First-principles data

Calculations on 10H-ZnS (space group P63mc) (-0.5% uniaxial strain along [11-20]) with PET-MAD-S 1.6+D3(BJ) (machine-learned potential) yield a cell volume per atom of 19 Å3/atom. Experiment gives unstrained ZnS (10-layer polytype, P63mc) a volume of 19.76 Å³/atom (diffraction).
With GGA-PBE, we obtain for monoclinic InGa<sub>2</sub>Al<sub>2</sub>As<sub>5</sub> (space group Cm, No. 8) (-2% uniaxial strain along [010]) an electron effective mass m* of 0.04 mₑ.
With MACE-MPA-0 (machine-learned potential), we obtain for monoclinic Fe<sub>5</sub>CoNi<sub>2</sub>B<sub>8</sub> (space group Pm, No. 6) (+2% uniaxial strain along [100]) a cell volume per atom of 8 Å3/atom.
Calculations on trigonal LiInS<sub>2</sub> (space group P3m1, No. 156) with MACE-MPA-0 (machine-learned potential) (remark: without LO-TO splitting) yield a top zone-centre optical mode of 384 cm^-1. Experimentally, LiInS2 (Pna21) has a highest zone-centre phonon of 400 cm⁻¹ (at room temperature, by infrared reflectivity, on a single crystal).
With DFT-LDA, we obtain for tetragonal CoGa<sub>3</sub> (space group P4<sub>2</sub>/mnm, No. 136) a density of states within about 0.4 eV of the Fermi energy of 0.364 states/eV per atom.
With PET-OMat-S (machine-learned potential), we obtain for hexagonal HfMnGe (space group P-62m, No. 189) (+0.75% uniaxial strain along [0001]) a cell volume per atom of 16 Å3/atom.
With GGA-PBEsol, we obtain for cubic KAs<sub>2</sub> (space group Fd-3m, No. 227) (remark: doubtful) a formation energy per atom of -0.2 eV per atom. In experiments on KAs2 (phase not stated), the formation enthalpy is -127.2 kJ/mol (298 K).
With PET-MAD-S 1.6 (machine-learned potential), we obtain for Y3AlP4 (space group Pm-3m) a longitudinal sound speed in the polycrystalline material of 6.095 km s⁻¹, an aggregate shear-wave velocity V<sub>S</sub> of 3.549 km s⁻¹ and an elastic Debye temperature θ<sub>D</sub> of 418.8 K.
With PET-OMat-S (machine-learned potential), we obtain for cubic perovskite KTaO<sub>3</sub> a cell volume per atom of 13 Å3/atom. Measurements on it find a volume of 12.69 Å³/atom (298 K, diffraction).
With GGA-PBE, we obtain for hexagonal PtAs (space group P6<sub>3</sub>/mmc, No. 194) (remark: doubtful: it includes the strain energy of another functional's geometry) a formation energy per atom of -0.2 eV per atom.
With r2SCAN meta-GGA, we obtain for In4N2PSb (space group Cm) (+1% biaxial strain in the (001) plane) a lattice constant a of 13.70 angstrom, a unit-cell edge length b of 3.855 angstrom, a unit cell dimension c of 6.868 angstrom, a density of 5.936 g/cm^3, an average nearest-neighbor distance of 2.310 angstrom and a distance from antimony to the closest atom in its first coordination shell of 2.713 angstrom.
With SevenNet-0 (machine-learned potential), we obtain for cubic Na3SbSe4 (space group I-43m) (+2.4% biaxial strain in the (001) plane) a strain energy of 2.999 meV per atom and an average in-plane stress (σ<sub>xx</sub> + σ<sub>yy</sub>)/2 (tensile > 0) of 0.733 GPa.
With PET-OMat-S (machine-learned potential), we obtain for tetragonal Sc<sub>5</sub>In<sub>2</sub>N<sub>7</sub> (space group I4/mmm, No. 139) a compression modulus of 181 GPa.
Calculations on rhombohedral Al<sub>2</sub>CS (space group R3m, No. 160) (-1% uniaxial strain along [11-20]) with PET-OMAD-S (machine-learned potential) yield a lowest ω<sub>opt</sub>(Γ) (< 0 if imaginary) of 136.9 cm^-1.
With r2SCAN meta-GGA, we obtain for tetragonal NbAs (space group I4<sub>1</sub>md, No. 109) a cell volume per atom of 18 Å3/atom. Experimentally, it has a volume of 17.39 Å³/atom (diffraction).
With vdW-DF-cx, we obtain for trigonal In<sub>3</sub>GaSe<sub>3</sub>S (space group P3m1, No. 156) (+2.4% biaxial strain in the (0001) plane) a calculated band gap of 0.0 eV.